1. CrAuTe4 (P2/m): r²SCAN (remark: not the ground state) lattice constant a 5.612 Å, lattice constant b 4.039 Å, lattice constant c 7.593 Å, density 7.326 g/cm³, mean distance to the nearest neighbour 2.729 Å, β of the conventional cell 91.03 °; vs measured: a = 5.477, b = 4.017, c = 7.369 Å (monoclinic P2/m, diffraction, on the paper's own axes)
2. SrPdSb (P-6m2, hexagonal): r²SCAN lattice constant a 4.564 Å, lattice constant c 4.506 Å, density 6.451 g/cm³, mean distance to the nearest neighbour 2.912 Å, shortest distance from Sb to its first shell of neighbours 2.635 Å, longest distance from Sb to its first shell of neighbours 2.635 Å
3. SnSiO4 (Cmmm, orthorhombic), (010) biaxial strain, ε = +1%: r²SCAN lattice constant a 6.317 Å, lattice constant b 6.412 Å, lattice constant c 2.980 Å, density 5.800 g/cm³, mean distance to the nearest neighbour 1.850 Å, shortest distance from Si to its first shell of neighbours 1.771 Å
4. TiTaRuAl5 (P4/mmm): r²SCAN lattice constant a 3.805 Å, lattice constant c 8.437 Å, density 6.319 g/cm³, mean distance to the nearest neighbour 2.690 Å
5. SrGa4O7 (C2/c, monoclinic): HSE lattice constant a 13.51 Å, lattice constant b 9.237 Å, lattice constant c 5.719 Å, density 4.628 g/cm³, mean distance to the nearest neighbour 1.879 Å, β of the conventional cell 105.8 °; vs measured: a = 13.462, b = 9.22, c = 5.708 Å (powder XRD, on the paper's own axes)
6. hexagonal diamond Sn (P6_3/mmc, hexagonal), (0001) biaxial strain, ε = -0.5%: r²SCAN lattice constant a 4.607 Å, lattice constant c 7.642 Å, density 5.614 g/cm³, mean distance to the nearest neighbour 2.831 Å, shortest distance from Sn to its first shell of neighbours 2.831 Å, longest distance from Sn to its first shell of neighbours 2.851 Å; vs measured: unstrained Sn (white tin (tetragonal), I41/amd): density 7.31 g/cm³
7. InB3N4 (P-43m), at 6 GPa: r²SCAN lattice constant a 3.984 Å, density 5.337 g/cm³, mean distance to the nearest neighbour 1.699 Å, shortest distance from N to its first shell of neighbours 1.662 Å, longest distance from N to its first shell of neighbours 1.662 Å, change in volume -2.040 %
8. Sc2SSe2 (Immm, orthorhombic), (001) biaxial strain, ε = +1.5%: r²SCAN lattice constant a 3.794 Å, lattice constant b 5.484 Å, lattice constant c 11.42 Å, density 3.913 g/cm³, mean distance to the nearest neighbour 2.642 Å, shortest distance from S to its first shell of neighbours 2.617 Å